Simulation summary

1. Zn5S4Te(100) slab (space group #119), film 5.9 angstroms in thickness: DFT-HSE06 electron affinity 3.3 eV
2. monoclinic hafnium(IV) oxide(001) slab (space group #14), film 7.8 angstroms in thickness: DFT-HSE06 electron affinity 2.5 eV; vs lab value: HfO2 (phase not stated): electron affinity = 2.7 eV
3. Li2PbGeS4(100) slab (space group #121), film 13.0 angstroms in thickness: DFT-PBEsol electron affinity 4.2 eV
4. orthorhombic germanium(II) selenide, freestanding sheet, 2 layers thick: HSE06@PBE electron affinity 3.3 eV; vs lab value: GeSe (Pnma): electron affinity = 4.27 eV (ionisation energy less the band gap)
5. SiO2 (silicon(IV) oxide) (space group #9), (010) facet, film 8.8 angstroms in thickness: BLYP+D3(BJ) electron affinity 4.7 eV; vs lab value: SiO2 (amorphous): electron affinity = 0.9 eV (298 K)
6. scandium cadmium indium oxide ScCdInO4 (space group #160), (11-20) facet, film 3.4 angstroms in thickness: PBE0 electron affinity 3.0 eV
7. GeSiO4(001) slab (space group #4), film 21.1 angstroms in thickness: HSE06@PBE electron affinity 4.5 eV
8. corundum-type In2O3 (space group R-3c), (0001) surface, 7.3 Å film: DFT-HSE06 electron affinity 4.7 eV; vs lab value: In2O3 (Ia-3): electron affinity = 4.45 eV
9. AsP, (11-20)-oriented film, thickness t ≈ 9 Å: revPBE electron affinity 4.6 eV
10. Al3PAs2(11-20) slab (space group #156), film 4.0 angstroms in thickness: HSE03 electron affinity 3.6 eV
11. indium aluminum nitride InAlN2 (space group #122), (110) facet, film 5.0 angstroms in thickness: DFT-HSE06 electron affinity 3.9 eV
12. diamond-cubic Ge (space group Fd-3m), (111) surface, 6.7 Å film, hydrogen-capped: HSE03 electron affinity 3.8 eV
13. NbN (niobium(III) nitride) (space group #109), (110) facet, film 6.2 angstroms in thickness: TPSS electron affinity 2.6 eV
14. Ga2TeSe (space group #156), freestanding sheet, 1-layer slab: PBE+D3 (remark: doubtful) electron affinity 4.2 eV
15. rock-salt calcium monoselenide(110) slab, film 6.3 angstroms in thickness: DFT-PBEsol electron affinity 2.8 eV; vs lab value: CaSe (Fm-3m): electron affinity = 2.32 eV (temperature dependence of conductivity and thermionic emission)
16. In3Al2As4Sb(010) slab (space group #8), film 6.4 angstroms in thickness: DFT-PBE electron affinity 4.7 eV
17. Pb3STe2(10-10) slab (space group #164), film 7.8 angstroms in thickness: HSE03 electron affinity 4.0 eV
18. Li4NH (lithium nitride hydride), (001)-oriented film, ~10 Å thick, outermost Li replaced by Ag: WC electron affinity 3.7 eV
19. diamond (carbon), (110) facet, H-terminated 6.3 Å slab: DFT-PBEsol electron affinity 1.1 eV
20. InSb3Se4Te2, sheet: DFT-PBEsol (remark: doubtful) electron affinity 4.9 eV
21. indium gallium phosphide In4GaP5 (space group #160), (11-20) facet, film 8.3 angstroms in thickness: DFT-PBE electron affinity 4.0 eV
22. Ga2Se3 (gallium sesquiselenide), (010)-oriented film, ~12 Å thick, outermost Se replaced by Te: WC electron affinity 3.9 eV
23. Sc2AlIn3N6 (space group C2/m), (010) surface, 14.3 Å film: DFT-r2SCAN electron affinity 3.2 eV
24. alpha-MoO3 (space group Pnma), sheet, 1 layer: rev-vdW-DF2 electron affinity 7.0 eV; vs lab value: MoO3 (Pnma): electron affinity = 6.4 eV
25. CsKBr2 (space group P-3m1), (11-20) surface, 7.1 Å film: PBE+D3(BJ) electron affinity 1.6 eV
26. MnVO4 (space group Pmn21), (100) surface, 8.6 Å film: WC electron affinity 5.3 eV
27. hafnium platinum sulfide HfPt2S6 (space group #162), freestanding sheet, 2 layers thick: r2SCAN+D3(BJ) electron affinity 4.8 eV
28. scheelite zirconium orthogermanate(001) slab, film 10.5 angstroms in thickness: HSE06@PBE electron affinity 3.1 eV
29. HfZrSnS6, sheet: optB88-vdW electron affinity 5.8 eV
30. BiGaCS (space group R3m), sheet, 1 layer: PBE+D4 (remark: doubtful) electron affinity 4.5 eV
31. marcasite-type osmium diphosphide(010) slab (space group #58), film 14.7 angstroms in thickness: DFT (LDA) electron affinity 5.1 eV
32. scandium indium oxide ScInO3 (space group #12), (100) facet, film 11.5 angstroms in thickness: DFT (LDA) electron affinity 4.8 eV